{"formula": "ilmenite-type MgGeO3", "expt.": "density 4.97 g/cm³ (ilmenite), bulk modulus 180 GPa (single crystal, high-pressure single-crystal X-ray diffraction)", "xc": "DFT-r2SCAN", "modulus of elasticity in shear [GPa]": 108, "tensile modulus [GPa]": 271, "Poisson coefficient": 0.26, "density [g/cm^3]": 4.96, "modulus of hydrostatic compression [GPa]": 186, "universal anisotropy index A^U": 0.34}
{"formula": "K10PbHf3Mo12O48", "sg": "R-3", "xc": "DFT-r2SCAN", "mean atomic volume [Å3/atom]": 17}
{"formula": "YTaSi", "sg": "P4/nmm", "xc": "DFT-r2SCAN", "local magnetic moment on Y [Bohr magnetons]": 0.22, "local magnetic moment on Ta [Bohr magnetons]": 0.03}
{"formula": "rhombohedral CsRbV2Br8", "sg": "#148", "xc": "DFT-HSE06", "calculated direct gap E_g^dir [eV]": 3.24}
{"formula": "tetragonal Rh5Zn2GeB2", "sg": "#127", "xc": "DFT-r2SCAN", "ε_2^inter(0.5 eV)": 40, "ε_2^inter(0.75 eV)": 37, "ε_2^inter(1 eV)": 39, "ε_2^inter(1.25 eV)": 28, "ε_2^inter(1.5 eV)": 22, "ε_2^inter(2 eV)": 19}
{"formula": "monoclinic Hg2ReO5(OH)", "sg": "#8", "xc": "r²SCAN+rVV10 shifted to the HSE06 gap", "principal index of refraction at λ = 589 nm with vibration direction 51° from c": 1.99, "RI at 589 nm (vibration direction 13° from a)": 2.05, "refractive index for 589 nm light polarised parallel to the b-axis": 2.13}
{"formula": "monoclinic Rb3NpO4", "sg": "#13", "xc": "r²SCAN+U", "net magnetic moment μ [μB/atom]": 0.2}
{"formula": "Y5AlBi2", "sg": "Pbam", "xc": "r²SCAN+rVV10", "main component V_zz of the EFG tensor at Al [×10²¹ V/m²]": 3.47, "electric field gradient asymmetry η at the aluminum nucleus": 0.53, "size of the Al NMR quadrupolar coupling C_Q [MHz]": 12.3, "frequency of the uppermost Al NQR line [MHz]": 3.51, "main component V_zz of the EFG tensor at Bi [×10²¹ V/m²]": 6.49, "electric field gradient asymmetry η at the bismuth nucleus": 0.27}